monoclinic CdV2O6 [C2/m] | PBEsol (remark: doubtful) | a-axis lattice constant: 10.06 Å | β (conventional cell): 101.8 degrees; vs observed: a = 9.359, b = 3.568, c = 6.98 Å (crystal structure determination, on the paper's own axes)
orthorhombic Mg3ZnO4 [Cmmm] | r2SCAN | a-axis lattice constant: 5.959 Å | length of lattice vector b: 8.430 Å | lattice parameter c: 2.985 Å | mass per unit volume: 4.481 g/cm³ | mean NN distance: 2.096 Å
orthorhombic ScCo2CSi [Fmm2] | r2SCAN | a-axis lattice constant: 5.020 Å | length of lattice vector b: 5.019 Å | lattice parameter c: 8.765 Å | mass per unit volume: 6.104 g/cm³ | mean NN distance: 2.158 Å | average distance d_avg from C to the 5 nearest atoms: 2.044 Å
cubic NaLiAgSb [F-43m] | PBEsol | a-axis lattice constant: 6.784 Å | mass per unit volume: 5.521 g/cm³ | mean NN distance: 2.938 Å
tetragonal Sc2MoGa5 [I4mm] | r2SCAN | a-axis lattice constant: 6.184 Å | lattice parameter c: 6.947 Å | mass per unit volume: 6.682 g/cm³ | mean NN distance: 2.644 Å
monoclinic Rb2ThAu2Se4 [C2/m] | r2SCAN | a-axis lattice constant: 16.23 Å | length of lattice vector b: 4.361 Å | lattice parameter c: 8.093 Å | mass per unit volume: 6.876 g/cm³ | mean NN distance: 2.818 Å | β (conventional cell): 110.3 degrees
TiNbMoAl [P4mm] | r2SCAN | a-axis lattice constant: 3.269 Å | lattice parameter c: 6.140 Å | mass per unit volume: 6.674 g/cm³ | mean NN distance: 2.748 Å; vs observed: TiNbMoAl (bcc, Im-3m): density = 6.5 g/cm³
calcite CaCO3 [R-3c] | r2SCAN | a-axis lattice constant: 5.021 Å | lattice parameter c: 16.96 Å | mass per unit volume: 2.693 g/cm³ | mean NN distance: 1.506 Å | shortest C–X distance (X in the first shell): 1.291 Å | maximum distance from C to its first-shell neighbors: 1.291 Å; vs observed: a = 4.991, c = 17.079 Å (hexagonal axes, powder, phase in biochar gasified at 700 C, XRD Rietveld refinement), density = 2.71 g/cm³ (calcite, at STP)
tetragonal V4GaGe [P4/mmm] | r2SCAN | a-axis lattice constant: 3.153 Å | lattice parameter c: 8.196 Å | mass per unit volume: 7.055 g/cm³ | mean NN distance: 2.582 Å | shortest V–X distance (X in the first shell): 2.548 Å | maximum distance from V to its first-shell neighbors: 3.153 Å
rhombohedral LaPd2Al [R-3m] | r2SCAN | a-axis lattice constant: 4.385 Å | lattice parameter c: 15.07 Å | mass per unit volume: 7.520 g/cm³ | mean NN distance: 2.736 Å
tetragonal Ti2Ru3RhAl2 [I-4m2] | r2SCAN | a-axis lattice constant: 4.270 Å | lattice parameter c: 12.13 Å | mass per unit volume: 8.348 g/cm³ | mean NN distance: 2.610 Å
Ti6CN5 [P-3m1] | r2SCAN | a-axis lattice constant: 3.004 Å | lattice parameter c: 14.72 Å | mass per unit volume: 5.331 g/cm³ | mean NN distance: 2.118 Å